DFT results

Within PBE, Cl1 O4 P1 Y4 (C2/m) is found to have an a-axis length of 13.89 angstrom, a lattice parameter b of 3.839 angstrom, a unit cell dimension c of 7.886 angstrom, a ρ_calc of 4.454 g/cm^3, a mean nearest-neighbour (NN) spacing of 2.357 angstrom and a conventional unit-cell parameter β of 120.5 °.

When Ga2O3 (R-3c) is measured, the smallest direct gap is 5.3 eV (α (corundum)). α-Ga2O3 (R-3c) was studied in GW (G0W0 from PBE), where its calculated smallest direct gap equals 4.904 eV.

Ge6 Si5 Sn1 (Pm) (-1.6% strain applied along the [100] axis) was studied in PBE (remark: doubtful: the gap is so narrow that the bands may be inverted), where its directional harmonic mean hole mass ⟨1/m_h*⟩⁻¹ equals 0.121 m0.

Ti3MoSi4 (Pmmm) (-2.25% biaxial strain in the (010) plane) was studied in PBEsol, where its mean density of states in a window of roughly ±0.2 eV centred on E_F equals 0.592 states/eV per atom and its avg. in-plane stress (+ = tension) equals -7.538 GPa.

ordered K0.5Na0.5Ta0.5Nb0.5O3 (Pmmm) was studied in PBE, where its mean atomic volume equals 13 Å3/atom.

An ultrathin sheet of B1 Sb1 was studied in r²SCAN+rVV10, where its calculated smallest direct gap equals 0.444 eV.

Se6 Sn1 Sr1 Ti2 (P4/mmm) was studied in PBE, where its a-axis length equals 5.008 angstrom, its unit cell dimension c equals 10.00 angstrom, its ρ_calc equals 5.136 g/cm^3, its mean nearest-neighbour (NN) spacing equals 2.705 angstrom, its shortest center-to-vertex distance in the Sr coordination polyhedron equals 3.541 angstrom and its first-shell Sr bond distance (max.) equals 3.585 angstrom.

Within PBE, La2 Si3 Y2 (P-6m2) is found to have an enthalpy of formation of -0.4 eV/atom.

Ag1 Cu1 Se3 Sn1 (Cm) (+0.75% strain applied along the [100] axis) was studied in MACE-MPA-0 (machine-learned potential), where its mean atomic volume equals 26 Å3/atom.

Experiment gives Ag2 La2 O10 Ti3 (I4/mmm) at ambient pressure a volume of 12.43 Å³/atom (diffraction). Ag2 La2 O10 Ti3 (I4/mmm) (under 2.5 GPa pressure) was studied in PET-OMat-S (machine-learned potential), where its mean atomic volume equals 13 Å3/atom.

Within PET-MAD-S 1.6 (machine-learned potential), InAl3B2N6 (P3m1) is found to have a mean atomic volume of 10 Å3/atom.

Within PBE, Al2 N6 Sc3 Y1 (C2) ((001) plane strained biaxially by +2%, remaining dimensions unchanged) is found to have a conduction-band effective mass of 0.34 m0.

Within PET-OMAD-S (machine-learned potential), O5 Sb1 Ta1 (I4mm) (under 10 GPa pressure) is found to have a mean atomic volume of 17 Å3/atom.

Al1 Ba2 O6 Ta1 (Fm-3m) (C2/m before relaxation) was studied in PBEsol, where its mean atomic volume equals 13 Å3/atom.

ZrTaSi (Pnma) was studied in MACE-MPA-0 (machine-learned potential), where its bulk elastic modulus equals 163 GPa.

Within LDA, SnGeGaSb3S8 (Pm) (remark: doubtful: it includes the strain energy of another functional's geometry) is found to have an enthalpy of formation of -0.3 eV/atom.